Q: What does r2SCAN+rVV10 give for CaHfNi₂ (P4/mmm, no. 123)?
A: The DOS within ~0.2 eV of EF is 0.607 states/eV per atom and the mean Fermi speed is 4.399 10⁵ m/s.

Task: estimate the r2SCAN result for CoIrGe₂ (Pmn2₁, no. 31) (under uniaxial strain of +1% in the [010] direction).
Answer: DOS within ~0.2 eV of EF 0.693 states/eV per atom, E_strained − E_unstrained 0.711 meV atom⁻¹ and applied uniaxial stress (σ > 0 for tension) 1.398 GPa

Task: estimate the LDA result for W₂Ti₂Si₃Ge (Pm, no. 6).
Answer: DOS within ~0.2 eV of EF 0.493 states/eV per atom

Task: estimate the r2SCAN result for tetragonal perovskite SrRuO₃ (I4/mcm, no. 140) (+2% strain along [001], no Poisson relaxation).
Answer: DOS within ~0.2 eV of EF 0.268 states/eV per atom, spin polarization near EF -81.99 %, largest single-site spin moment (m_max) 1.264 Bohr magnetons, E_strained − E_unstrained 4.809 meV atom⁻¹ and applied uniaxial stress (σ > 0 for tension) 6.059 GPa
Measurements on unstrained SrRuO3 (Pnma) find an ordered moment of 1.4 μB (for Ru, neutron powder diffraction).

Task: estimate the r2SCAN result for VO (P4/nmm, no. 129).
Answer: DOS within ~0.2 eV of EF 0.673 states/eV per atom and mean Fermi speed 3.804 10⁵ m/s

Q: What does rev-vdW-DF2 give for V4CN3 (Cmm2)?
A: The DOS within ~0.2 eV of EF is 0.589 states/eV per atom.

Task: estimate the GAM result for Al₄N₃Sb (Pm, no. 6) (remark: doubtful: it relaxed to a cell whose proportions differ from the given one's by over 8%).
Answer: DOS within ~0.2 eV of EF 0.251 states/eV per atom

Q: What does PBEsol give for Cu₄ZnSn (F4̄3m, no. 216)?
A: The DOS within ~0.2 eV of EF is 0.213 states/eV per atom, the Drude plasma energy ħω_p averaged over directions is 5.785 eV and the direction-averaged resistivity scaling figure of merit (ρ0λ) is 14.08 10⁻¹⁶ Ω m².

Task: estimate the r2SCAN result for La₂Ge₂Se (R3̄m, no. 166) (shear strain of +1.5% between the [0001] and [112̄0] directions).
Answer: DOS within ~0.2 eV of EF 0.350 states/eV per atom, E_strained − E_unstrained 0.809 meV atom⁻¹ and shearing stress 0.664 GPa

Q: What does PBEsol give for hexagonal Pd₂Ge (shear strain of +1.8% between the [0001] and [112̄0] directions)?
A: The DOS within ~0.2 eV of EF is 0.242 states/eV per atom, the E_strained − E_unstrained is 1.331 meV atom⁻¹ and the shearing stress is 1.601 GPa.

Task: estimate the r2SCAN result for ScTiIrGa (P4mm).
Answer: DOS within ~0.2 eV of EF 0.840 states/eV per atom, mean Fermi speed 2.463 10⁵ m/s, Drude plasma energy ħω_p averaged over directions 3.587 eV, free-carrier plasma energy in the ab plane 2.576 eV, ħω_p,c 5.032 eV and direction-averaged resistivity scaling figure of merit (ρ0λ) 12.56 10⁻¹⁶ Ω m²

Q: What does r2SCAN+D3(BJ)-ATM give for HfTe₂S (P2₁/m, no. 11)?
A: The DOS within ~0.2 eV of EF is 0.217 states/eV per atom.

Task: estimate the LDA result for IrRu₃ (Cmmm, no. 65).
Answer: DOS within ~0.2 eV of EF 0.900 states/eV per atom and mean Fermi speed 6.707 10⁵ m/s

Q: What does HSE06 give for VRhCoZn (I4̄m2, no. 119) (at 20 GPa)?
A: The DOS within ~0.2 eV of EF is 0.319 states/eV per atom and the mean Fermi speed is 5.293 10⁵ m/s.

Task: estimate the PBEsol result for NbTi₂CN₂ (Amm2, no. 38).
Answer: DOS within ~0.2 eV of EF 0.701 states/eV per atom, Drude plasma energy ħω_p averaged over directions 2.971 eV and direction-averaged resistivity scaling figure of merit (ρ0λ) 12.90 10⁻¹⁶ Ω m²

Q: What does r2SCAN give for Ta₃NbC₂ (Pm, no. 6)?
A: The DOS within ~0.2 eV of EF is 0.244 states/eV per atom, the Drude plasma energy ħω_p averaged over directions is 3.571 eV and the direction-averaged resistivity scaling figure of merit (ρ0λ) is 23.39 10⁻¹⁶ Ω m².

Task: estimate the PBEsol result for Hf₂GaZn₃ (R3̄m, no. 166).
Answer: DOS within ~0.2 eV of EF 0.811 states/eV per atom, Hill shear modulus 77.38 GPa, E_VRH 193.2 GPa, C11 233.0 GPa, C12 79.00 GPa and C13 77.13 GPa

Task: estimate the HSEsol result for Zr₄CN (Cmmm, no. 65) (biaxially strained by +1% in the (010) plane).
Answer: DOS within ~0.2 eV of EF 0.433 states/eV per atom, E_strained − E_unstrained 4.153 meV atom⁻¹ and mean biaxial stress (tension positive) 4.010 GPa

Q: What does TPSS give for hexagonal HfB₂?
A: The DOS within ~0.2 eV of EF is 0.093 states/eV per atom.

Q: What does rev-vdW-DF2 give for PbSi₈C (R3m, no. 160)?
A: The DOS within ~0.2 eV of EF is 0.144 states/eV per atom.

Task: estimate the PBEsol result for Al₂Ga₂NAs₃ (Pmm2, no. 25).
Answer: DOS within ~0.2 eV of EF 0.036 states/eV per atom

Task: estimate the WC result for AgInGa₂ (Pmm2, no. 25) (with the lattice vectors of AgInSn₂) (remark: doubtful).
Answer: DOS within ~0.2 eV of EF 0.523 states/eV per atom and mean Fermi speed 7.140 10⁵ m/s

Q: What does BEEF-vdW give for NbSi₂C₃ (Imm2, no. 44)?
A: The DOS within ~0.2 eV of EF is 0.421 states/eV per atom.

Q: What does vdW-DF-cx give for Sr₂Ir₃Ge (R3̄m, no. 166)?
A: The DOS within ~0.2 eV of EF is 0.686 states/eV per atom.

Task: estimate the PBEsol result for LaScCu₂ (P4/mmm, no. 123) (with the lattice vectors of LaScZn₂).
Answer: DOS within ~0.2 eV of EF 0.948 states/eV per atom, mean Fermi speed 3.618 10⁵ m/s, Drude plasma energy ħω_p averaged over directions 4.559 eV, free-carrier plasma energy in the ab plane 4.886 eV, ħω_p,c 3.820 eV and direction-averaged resistivity scaling figure of merit (ρ0λ) 10.78 10⁻¹⁶ Ω m²

Q: What does r2SCAN give for 1T-VTe₂ (P3̄m1, no. 164) (shear strain of +4.5% between the [11̄00] and [112̄0] directions)?
A: The DOS within ~0.2 eV of EF is 0.486 states/eV per atom, the mean Fermi speed is 3.285 10⁵ m/s, the spin polarization near EF is 57.73 % and the largest single-site spin moment (m_max) is 1.634 Bohr magnetons.

Q: What does optB86b-vdW give for Ga₄AlNAs₄ (R3m, no. 160)?
A: The DOS within ~0.2 eV of EF is 0.068 states/eV per atom.

Q: What does HSE06 give for GdFe₂ (Fd3̄m, no. 227) (remark: not the ground state)?
A: The DOS within ~0.2 eV of EF is 0.644 states/eV per atom, the spin polarization near EF is -52.90 % and the largest single-site spin moment (m_max) is 6.530 Bohr magnetons.

Q: What does LDA give for Hf₄SeS (P6̄m2, no. 187)?
A: The DOS within ~0.2 eV of EF is 0.424 states/eV per atom.

Q: What does PBEsol give for IrB (Immm, no. 71)?
A: The DOS within ~0.2 eV of EF is 0.384 states/eV per atom, the mean Fermi speed is 5.048 10⁵ m/s, the Drude plasma energy ħω_p averaged over directions is 5.618 eV and the direction-averaged resistivity scaling figure of merit (ρ0λ) is 10.03 10⁻¹⁶ Ω m².

Q: What does optB86b-vdW give for InAl₃N₃As (R3m, no. 160) (ε_biax = +1.5% in the (0001) plane, all other strains zero)?
A: The DOS within ~0.2 eV of EF is 0.115 states/eV per atom.

Task: estimate the AM05 result for NiCr (Pmma).
Answer: DOS within ~0.2 eV of EF 1.104 states/eV per atom and mean Fermi speed 2.115 10⁵ m/s